Computed values

formula  space group  lab value  theory  remark  result
KLiBi2O6  R3  -  MACE-MPA-0 (machine-learned potential)  -  VRH shear modulus G 37.14 GPa; Young's modulus (Voigt–Reuss–Hill average) 93.06 GPa; elastic stiffness coefficient c11 120.7 GPa; elastic stiffness coefficient c12 42.69 GPa; elastic stiffness coefficient c13 33.56 GPa; elastic stiffness coefficient c33 106.3 GPa
Bi₂SSeTe  R3m  -  PET-MAD-S 1.6+D3(BJ) (machine-learned potential)  -  VRH shear modulus G 21.33 GPa; Young's modulus (Voigt–Reuss–Hill average) 53.55 GPa; elastic stiffness coefficient c11 80.66 GPa; elastic stiffness coefficient c12 23.97 GPa; elastic stiffness coefficient c13 22.78 GPa; elastic stiffness coefficient c33 42.91 GPa
ordered Nb₀.₅Ta₀.₅O₂  Cmmm  -  PET-OMat-S (machine-learned potential)  -  VRH shear modulus G 94.65 GPa; Young's modulus (Voigt–Reuss–Hill average) 250.0 GPa; Poisson's ratio ν_H in the Hill approximation 0.320; polycrystalline longitudinal sound velocity 6.827 km/s; speed of sound (shear waves, polycrystal) 3.509 km/s; elastic Debye temperature θ_D 508.8 K
Al2NP  R3m  -  DFT (PBEsol)  -  VRH shear modulus G 36.94 GPa; Young's modulus (Voigt–Reuss–Hill average) 98.56 GPa; elastic stiffness coefficient c11 126.8 GPa; elastic stiffness coefficient c12 54.58 GPa; elastic stiffness coefficient c13 83.26 GPa; elastic stiffness coefficient c33 271.9 GPa
Ga₅AlP₄As₂  P3m1  -  GFN1-xTB (tight binding)  -  VRH shear modulus G 27.55 GPa; Young's modulus (Voigt–Reuss–Hill average) 71.29 GPa; elastic stiffness coefficient c11 84.83 GPa; elastic stiffness coefficient c12 38.14 GPa; elastic stiffness coefficient c13 34.81 GPa; elastic stiffness coefficient c33 144.8 GPa
AgLiTa₂O₆  R3  -  DFT (PBE)  -  VRH shear modulus G 58.66 GPa; Young's modulus (Voigt–Reuss–Hill average) 149.6 GPa; elastic stiffness coefficient c11 192.1 GPa; elastic stiffness coefficient c12 54.16 GPa; elastic stiffness coefficient c13 72.51 GPa
Ge₃C  P4̄m2  -  GFN1-xTB (tight binding)  -  VRH shear modulus G 46.75 GPa; Young's modulus (Voigt–Reuss–Hill average) 120.6 GPa; elastic stiffness coefficient c11 163.7 GPa; elastic stiffness coefficient c12 56.88 GPa; elastic stiffness coefficient c13 66.78 GPa; elastic stiffness coefficient c33 152.1 GPa
NaScF₄  R3̄m  -  SevenNet-0 (machine-learned potential)  -  VRH shear modulus G 28.01 GPa; Young's modulus (Voigt–Reuss–Hill average) 72.85 GPa; elastic stiffness coefficient c11 114.1 GPa; elastic stiffness coefficient c12 60.35 GPa; elastic stiffness coefficient c13 33.85 GPa; elastic stiffness coefficient c33 80.67 GPa
In₂GaAs₃  Imm2  -  DFT-LDA  doubtful  VRH shear modulus G 31.59 GPa; Young's modulus (Voigt–Reuss–Hill average) 81.38 GPa; Poisson's ratio ν_H in the Hill approximation 0.288; H_V (empirical estimate) 4.770 GPa; polycrystalline longitudinal sound velocity 4.327 km/s; speed of sound (shear waves, polycrystal) 2.361 km/s
Pd₂PtNi₅  Cmmm  -  MACE-MPA-0 (machine-learned potential)  -  VRH shear modulus G 79.42 GPa; Young's modulus (Voigt–Reuss–Hill average) 209.8 GPa
Pt₃CoNi₈  Pmmm  -  EAM (force field)  -  VRH shear modulus G 67.87 GPa; Young's modulus (Voigt–Reuss–Hill average) 183.7 GPa
rock-salt SnTe  -  shear modulus = 20.8 GPa (isotropic average of measured elastic constants), Young's modulus = 51.2 GPa (ultrasonic pulse echo), C11 = 109.3 GPa (298 K), C12 = 7.5 GPa (298 K), C44 = 9.69 GPa (298 K), Poisson's ratio = 0.3 (ultrasonic pulse echo)  DFT (PBEsol)  -  VRH shear modulus G 30.98 GPa; Young's modulus (Voigt–Reuss–Hill average) 76.29 GPa; elastic stiffness coefficient c11 138.1 GPa; elastic stiffness coefficient c12 1.93 GPa; elastic stiffness coefficient c44 17.13 GPa; Poisson's ratio ν_H in the Hill approximation 0.231
Ta₄C₃N  Pm3̄m  -  PET-OMAD-S (machine-learned potential)  -  VRH shear modulus G 152.0 GPa; Young's modulus (Voigt–Reuss–Hill average) 391.9 GPa; elastic stiffness coefficient c11 672.2 GPa; elastic stiffness coefficient c12 127.5 GPa; elastic stiffness coefficient c44 100.7 GPa; Poisson's ratio ν_H in the Hill approximation 0.289
Ba₃Sc₂S₆  I4/mmm  -  PET-OMAD-S (machine-learned potential)  -  VRH shear modulus G 23.85 GPa; Young's modulus (Voigt–Reuss–Hill average) 61.91 GPa; elastic stiffness coefficient c11 89.79 GPa; elastic stiffness coefficient c12 44.20 GPa; elastic stiffness coefficient c13 27.77 GPa; elastic stiffness coefficient c33 83.03 GPa
CdMg₃S₂Se₂  P3m1  -  PET-OMAD-S (machine-learned potential)  -  VRH shear modulus G 13.94 GPa; Young's modulus (Voigt–Reuss–Hill average) 38.29 GPa; elastic stiffness coefficient c11 70.84 GPa; elastic stiffness coefficient c12 44.32 GPa; elastic stiffness coefficient c13 37.68 GPa; elastic stiffness coefficient c33 73.72 GPa
wurtzite SiGe  P63mc  -  DFT (PBEsol)  -  VRH shear modulus G 55.95 GPa; Young's modulus (Voigt–Reuss–Hill average) 136.7 GPa; energy difference ΔE with respect to the Cm phase 19.88 meV per atom
InGaAlSb3  P63mc  -  r2SCAN meta-GGA  -  VRH shear modulus G 27.98 GPa; Young's modulus (Voigt–Reuss–Hill average) 70.76 GPa; elastic stiffness coefficient c11 91.46 GPa; elastic stiffness coefficient c12 33.22 GPa; elastic stiffness coefficient c13 22.83 GPa
KMgP  P4/nmm  -  PW91  -  VRH shear modulus G 20.87 GPa; Young's modulus (Voigt–Reuss–Hill average) 51.16 GPa; elastic stiffness coefficient c11 76.17 GPa; elastic stiffness coefficient c12 10.58 GPa; elastic stiffness coefficient c13 17.17 GPa
CsCl-type TiRu  -  -  PET-OMat-S (machine-learned potential)  -  VRH shear modulus G 108.4 GPa; Young's modulus (Voigt–Reuss–Hill average) 276.7 GPa; elastic stiffness coefficient c11 400.5 GPa; elastic stiffness coefficient c12 109.1 GPa; elastic stiffness coefficient c44 88.79 GPa; Poisson's ratio ν_H in the Hill approximation 0.276
CdTi₂SiO₆  P3̄m1  -  PET-OMat-S (machine-learned potential)  -  VRH shear modulus G 38.29 GPa; Young's modulus (Voigt–Reuss–Hill average) 105.6 GPa; elastic stiffness coefficient c11 198.6 GPa; elastic stiffness coefficient c12 146.0 GPa; elastic stiffness coefficient c13 112.5 GPa; elastic stiffness coefficient c33 184.6 GPa
Cs₂SnI₆ double perovskite  -  -  PET-OMat-S (machine-learned potential)  -  VRH shear modulus G 2.47 GPa; Young's modulus (Voigt–Reuss–Hill average) 6.48 GPa; elastic stiffness coefficient c11 7.79 GPa; elastic stiffness coefficient c12 4.74 GPa; elastic stiffness coefficient c44 3.41 GPa; Poisson's ratio ν_H in the Hill approximation 0.312
NbAsO5  P4/nmm  -  DFT (PBEsol)  -  VRH shear modulus G 53.50 GPa; Young's modulus (Voigt–Reuss–Hill average) 137.3 GPa; elastic stiffness coefficient c11 249.5 GPa; elastic stiffness coefficient c12 61.26 GPa; elastic stiffness coefficient c13 62.20 GPa
inverse perovskite Ca₃SnO  -  -  optB86b-vdW  -  VRH shear modulus G 50.50 GPa; Young's modulus (Voigt–Reuss–Hill average) 118.2 GPa; elastic stiffness coefficient c11 120.0 GPa; elastic stiffness coefficient c12 29.70 GPa; elastic stiffness coefficient c44 54.41 GPa
ordered Ga₀.₅Al₀.₅As  P3m1  -  GFN1-xTB (tight binding)  -  VRH shear modulus G 29.41 GPa; Young's modulus (Voigt–Reuss–Hill average) 76.09 GPa; energy difference ΔE with respect to the Pmc21 phase 3.97 meV per atom
GeSi₅C₆  P3m1  -  DFT (PBE)  -  VRH shear modulus G 177.9 GPa; Young's modulus (Voigt–Reuss–Hill average) 414.3 GPa; elastic stiffness coefficient c11 465.8 GPa; elastic stiffness coefficient c12 101.9 GPa; elastic stiffness coefficient c13 52.01 GPa
InGa₂As₂Sb  I4̄m2  -  PET-OMat-S (machine-learned potential)  -  VRH shear modulus G 28.84 GPa; Young's modulus (Voigt–Reuss–Hill average) 72.44 GPa; elastic stiffness coefficient c11 92.93 GPa; elastic stiffness coefficient c12 19.21 GPa; elastic stiffness coefficient c13 36.19 GPa; elastic stiffness coefficient c33 75.78 GPa
wurtzite BeTe  -  -  MACE-MPA-0 (machine-learned potential)  -  VRH shear modulus G 36.17 GPa; Young's modulus (Voigt–Reuss–Hill average) 90.79 GPa; elastic stiffness coefficient c11 115.5 GPa; elastic stiffness coefficient c12 44.01 GPa; elastic stiffness coefficient c13 25.75 GPa; elastic stiffness coefficient c33 134.3 GPa
LuVIn  Fmm2  -  MACE-MPA-0 (machine-learned potential)  -  VRH shear modulus G 27.21 GPa; Young's modulus (Voigt–Reuss–Hill average) 70.93 GPa; max. Γ phonon freq. (computed cell) 162.7 cm⁻¹; Poisson's ratio ν_H in the Hill approximation 0.303; polycrystalline longitudinal sound velocity 3.318 km/s; speed of sound (shear waves, polycrystal) 1.762 km/s
VTaHfC₃  P3m1  -  PET-OMat-S (machine-learned potential)  -  VRH shear modulus G 184.2 GPa; Young's modulus (Voigt–Reuss–Hill average) 449.3 GPa; elastic stiffness coefficient c11 501.9 GPa; elastic stiffness coefficient c12 145.7 GPa; elastic stiffness coefficient c13 156.3 GPa; elastic stiffness coefficient c33 480.0 GPa
Zn₆S₂Se₃Te  P3m1  -  Stillinger-Weber (force field)  -  VRH shear modulus G 33.78 GPa; Young's modulus (Voigt–Reuss–Hill average) 89.33 GPa; elastic stiffness coefficient c11 144.5 GPa; elastic stiffness coefficient c12 69.81 GPa; elastic stiffness coefficient c13 53.25 GPa; elastic stiffness coefficient c33 119.3 GPa
MnSnNBi  P3m1  -  MACE-MPA-0 (machine-learned potential)  not the ground state; doubtful: it relaxed to a cell whose proportions differ from the given one's by over 8%  VRH shear modulus G 6.73 GPa; Young's modulus (Voigt–Reuss–Hill average) 19.09 GPa; elastic stiffness coefficient c11 65.15 GPa; elastic stiffness coefficient c12 29.75 GPa; elastic stiffness coefficient c13 21.53 GPa; elastic stiffness coefficient c33 74.25 GPa
Ge3Si3N8  C2  -  PET-OMat-S (machine-learned potential)  -  VRH shear modulus G 127.4 GPa; Young's modulus (Voigt–Reuss–Hill average) 319.2 GPa; Poisson's ratio ν_H in the Hill approximation 0.253; H_V (empirical estimate) 19.23 GPa; polycrystalline longitudinal sound velocity 9.150 km/s; speed of sound (shear waves, polycrystal) 5.260 km/s